Crystal; Space group; System; Functional; Result; observed
Li2HgSiTe4; I-42m, tetragonal; temperature: 600, bands: hse06, carriers: electrons, doping: 19; strained cells' levels (r²SCAN, without spin-orbit coupling); deformation potential constant E_1 for electrons 3.1 eV; -
Ca2FeOsO6; Cm, monoclinic; -; r²SCAN+U; compression modulus 172 GPa; -
tungsten trioxide; Fd-3m, cubic; -; DD-r²SCANH with spin-orbit coupling; calculated band gap 4.32 eV; WO3 (P21/c): band gap 2.7 eV (indirect)
Lu2Si2O7; P41212; temperature: 300; Boltzmann equation in r²SCAN; "BTE-calculated mean phonon thermal conductivity κ_ph at 300 K using the r²SCAN functional 6.59 W/mK; r2SCAN Boltzmann-equation mean phonon linewidth relative to frequency at 300 K 1.35 %; coherence fraction κ_C/(κ_P + κ_C) at 300 K from r2SCAN BTE calculations 5.33 %"; Lu2Si2O7 (C2/m): thermal conductivity 4.4 W/(m K) (295 K)
Ir7PtBi6Sb3S7; R3, rhombohedral; -; HSE06 hybrid DFT; calculated band gap 0.66 eV; -
Be3SiAs2Te2; P-4m2, tetragonal; temperature: 300; r2SCAN meta-GGA; "LTC in the direction of easiest heat flow at 300 K from the phonon Boltzmann equation at the r2SCAN level 70.51 W/mK; average lattice thermal conductivity κ_L at 300 K without isotope scattering (Boltzmann transport equation, r2SCAN) 77.72 W/mK; r2SCAN BTE 4ph share of heat-carrying phonon scattering at T = 300 K 11.8 %; cutoff MFP giving half of the total lattice thermal conductivity at 300 K by the BTE with the r2SCAN meta-GGA 179.0 nm; κ_ph,a (300 K, r2SCAN BTE) 70.51 W/mK; b-axis lattice thermal conductivity at 300 K from the Boltzmann transport equation with r2SCAN 70.51 W/mK"; -
sodium tetraborate; I4_1cd, tetragonal; -; r2SCAN meta-GGA; static relative permittivity 5.4; -
SrCu9Al4; I4/mcm, tetragonal; -; r2SCAN meta-GGA; compression modulus 113 GPa; -
Y2Cu3Zn8Ga6; R-3m, rhombohedral; -; DFT (PBEsol); "modulus of rigidity 54 GPa; Young modulus 137 GPa"; -
Ag2AuSn5P6; Cm; -; HSE06 hybrid DFT; calculated lowest direct bandgap 0.97 eV; -
GeSiB5(010) surface; Cm, monoclinic; -; r²SCAN+rVV10; surface formation energy 2.58 J m-2; -
SnO; R-3; -; r2SCAN meta-GGA; compression modulus 24 GPa; SnO (P4/nmm): bulk modulus 35 GPa